rhombohedral CGeNbSn (No. 160) was studied in rev-vdW-DF2, where its ρ_calc equals 6.302 g/cm3, its ⟨dNN⟩ equals 2.276 Å, its a equals 3.251 Å, its unit-cell edge length c equals 25.59 Å and its avg. NN distance at the Nb site (3 neighbors) equals 2.055 Å. Within GGA-PBEsol, an atomically thin sheet of SnS (tin(II) sulfide) (uniaxial Δa/a0 = +3.2%, with a the shortest lattice vector) is found to have an elastic strain energy of 3.898 meV per atom and a uniaxial stress (tension positive) of 0.978 N/m. trigonal CdSSeZn (No. 156) (-2.4% (0001) biaxial strain) was studied in Stillinger-Weber (force field), where its wavenumber of the lowest-lying optical phonon at the Brillouin zone centre (negative if imaginary) equals 89.84 cm^-1. Within GGA-PBEsol, rhombohedral K₄P₂Zn (No. 166) is found to have a ρ_calc of 2.021 g/cm3, a ⟨dNN⟩ of 2.811 Å, an a of 5.580 Å, a unit-cell edge length c of 25.94 Å and an avg. NN distance at the Zn site (2 neighbors) of 2.197 Å. As measured, it has a = 5.664 Å (single crystal, single-crystal X-ray diffraction). 2H-silicon (+3.6% (0001) biaxial strain) was studied in spline MEAM (force field), where its elastic strain energy equals 36.44 meV per atom and its mean biaxial stress (tension positive) equals 7.783 GPa. orthorhombic AlS₄Ta (No. 65) (uniaxial strain ε = +2% along [100]) was studied in r²SCAN, where its DOS near EF (about ±0.2 eV) equals 0.144 states/eV per atom. Al2NP (P-6m2) was studied in PBE+D3(BJ), where its effective mass of electrons equals 0.13 mₑ. In4Ga3AlN8 (Pm) (+1% biaxial strain in the (001) plane) was studied in GFN1-xTB (tight binding), where its elastic strain energy equals 1.201 meV per atom and its mean biaxial stress (tension positive) equals 1.267 GPa. Within PBE+U, orthorhombic EuFe₁₀Mo₂ (No. 71) is found to have a largest single-site spin moment (m_max) of 6.700 Bohr magnetons. calcite-type zinc carbonate (+0.5% (0001) biaxial strain) was studied in WC, where its average volume per atom equals 9.3 Å³/atom. Experimentally, unstrained ZnCO3 (R-3c) has a volume of 9.39 Å³/atom (diffraction). tetragonal dimolybdenum nitride (uniaxial strain ε = +2% along [001]) was studied in LDA, where its average volume per atom equals 11.7 Å³/atom. When unstrained Mo2N (I41/amd) is measured, the volume is 11.76 Å³/atom (diffraction). Within MACE-MPA-0 (machine-learned potential), FeSi-type OsSi (P213) (-2% biaxial strain in the (111) plane) is found to have a wavenumber of the lowest-lying optical phonon at the Brillouin zone centre (negative if imaginary) of 89.44 cm^-1.